DFT results

Nb$_{6}$Ta$_{6}$Cu$_{13}$O$_{36}$ [C2/m, #12] (compare: mixture) was studied in GGA-PBEsol, where its volume in PBEsol equals 13.72 Å³ per atom, its formation energy in PBEsol equals -1.983 eV per atom and its largest moment on an atom in PBEsol equals 0.05 μB.

NbAg$_{3}$S$_{4}$ [P$\bar{4}$3m, #215] was studied in r2SCAN+rVV10, where its calculated band gap equals 1.84 eV.

Within HSE, Pt$_{3}$Th$_{3}$Sb$_{4}$ [I$\bar{4}$3d, #220] is found to have a calculated least direct gap of 1.43 eV.

Mg$_{4}$LiK$_{3}$Te$_{4}$Cl$_{4}$ [P$\bar{4}$3m, #215] was studied in r2SCAN+rVV10, where its net magnetic moment equals 0.00 μB per atom.

Within r²SCAN, PtLi$_{2}$Si(111) surface [F$\bar{4}$3m, #216] (remark: on the second side of (111), next to Pt) is found to have a barrier to splitting gaseous H2 in r2SCAN of 0.61 eV, a barrier to splitting adsorbed H2 in r2SCAN of 0.66 eV, a transition-state energy for splitting H2 in r2SCAN of 0.61 eV and an energy of H2's fragments side by side in r2SCAN of -0.06 eV.

Within HSE, LiGdZn14Ge16As24P8 [P1] is found to have a calculated band gap of 1.26 eV.

Within r²SCAN, ZrAl2Si [Pmma] is found to have a shear modulus of 61 GPa and a Young's modulus of 153 GPa.

AlScMnO$_{4}$ [Pnma, #62] was studied in r2SCAN+U, where its shear modulus equals 57 GPa and its Young's modulus equals 150 GPa.

Measurements on YOF (R-3m) find a band gap of 7.2 eV (powder). Measurements on YOF (rhombohedral, R-3m) find a density of 5.23 g/cm³ (powder, X-ray density, X-ray diffraction). Within PBE0, cubic YOF [F$\bar{4}$3m, #216] is found to have a calculated least direct gap of 8.36 eV, a density of 5.30 g/cm³ and an energy above competing phases of 61 meV/atom.

MnCaO$_{2}$ [R$\bar{3}$m, #166] was studied in r²SCAN, where its largest atomic moment equals 4.24 μB, its magnetisation equals 0.00 T and its lead of parallel spins over the best other order equals -20 meV per magnetic atom.

CuBa$_{2}$KB$_{12}$Se$_{2}$(100) surface [C222$_{1}$, #20] was studied in r²SCAN, where its ionization potential equals 4.44 eV.

SnHf$_{2}$N MAX phase [P6$_{3}$/mmc, #194] was studied in r²SCAN, where its net magnetic moment equals 0.00 μB per atom.